Crystal	observed	Theory	Remark	top zone-centre optical mode [1/cm]
wurtzite cadmium telluride	CdTe (F-43m): highest zone-centre phonon 141 cm⁻¹ (Raman scattering)	GGA-PBEsol	without LO-TO splitting	145